Compound & Space group & Case & measured & Method & Remark & Result \\
\hline
ordered LiTa0.5Nb0.5O3 & R-3, no. 148 & uniaxial [11-20] strain of -3% & - & PET-MAD-S 1.6 (machine-learned potential) & - & strain energy per atom 6.459 meV atom⁻¹; σ (uniaxial, tension positive) -6.528 GPa \\
CO2 & C2/c, no. 15 & - & - & GLLB-SC & - & directionally averaged hole effective mass (harmonic mean) 2.075 m_e \\
CdZn2Mg3S3Se3 & P31m, no. 157 & uniaxial [0001] strain of +2.4% & - & PBEsol & - & a-axis length 6.983 Å; c-axis lattice parameter 6.713 Å; volumetric mass density 3.802 g/cm3; average nearest-neighbor distance ⟨dNN⟩ 2.418 Å; shortest Se nearest-neighbour distance 2.442 Å; distance from selenium to the furthest atom in its first coordination sphere 2.626 Å \\
CrWGe2Si2 & Amm2, no. 38 & +3% equibiaxial strain in (001) & - & r2SCAN+SOC & doubtful & N(E) within ~0.2 eV of EF 0.116 states/eV per atom \\
HfN & P-6m2 & - & HfN (Fm-3m): formation enthalpy -374 kJ/mol, or -1.94 eV/atom (298 K) & revPBE & doubtful: it includes the strain energy of another functional's geometry & E_f -1.36 eV per atom \\
ordered InSe0.625S0.375 & P3m1, no. 156 & +1.5% shear, axes [1-100] and [11-20] & - & MACE-MPA-0+D3(BJ) (machine-learned potential) & - & strain energy per atom 0.443 meV atom⁻¹; shear component of the stress tensor 0.326 GPa \\
ordered GaP0.5As0.5 & Cm, no. 8 & - & GaP0.5As0.5 (alloy, F-43m): band gap 2.0 eV (300 K) & GW (G0W0@PBEsol) & - & calculated band gap 1.61 eV \\
calcium iodide (CaI2) & Pnnm, no. 58 & - & CaI2 (P-3m1): formation enthalpy -535 kJ/mol (298 K) & PW91 & - & E_f -1.91 eV per atom \\
rutile NbO2 & - & - & NbO2 (tetragonal, I41/a): bulk modulus 235.42 GPa (296 K, adiabatic, Hill average from single-crystal constants, ultrasonic pulse) & PBE & - & incompressibility 234 GPa \\
lead zirconium oxide (PbZrO3) & P4mm, no. 99 & - & PbZrO3 (Pbam): electronic permittivity 4.8 & PBEsol & - & lowest optical phonon frequency at Γ (imaginary shown as negative) -57.10 cm⁻¹; one-third of the trace of the high-frequency dielectric tensor 6.199 \\
niobium chromium ruthenium boride (NbCr2Ru3B3) & Pmma, no. 51 & - & - & PBE & - & magnetic moment per atom 0.05 Bohr magnetons per atom \\
L12 Pt3Mn & Pm-3m, no. 221 & - & - & PBEsol & - & lowest optical phonon frequency at Γ (imaginary shown as negative) 125.0 cm⁻¹ \\
GeSi5C6 & P3m1, no. 156 & - & - & HSE06@PBE & - & calculated band gap 2.67 eV \\
tantalum niobium phosphide (TaNb2P3) & Cm, no. 8 & +4.5% shear, axes [001] and [010] & - & PBEsol & - & average nearest-neighbor distance ⟨dNN⟩ 2.474 Å; shortest Ta nearest-neighbour distance 2.475 Å; distance from tantalum to the furthest atom in its first coordination sphere 2.577 Å \\
ZnBC & P-6m2, no. 187 & - & - & PBEsol & doubtful & mean Fermi speed 8.591 10⁵ m/s \\
tin oxide (SnO) & Pmn2_1, no. 31 & - & SnO (P4/nmm): formation enthalpy -69.8 kcal/mol (298 K) & LDA & doubtful: it relaxed to a cell whose proportions differ from the given one's by over 8% & E_f -1.40 eV per atom \\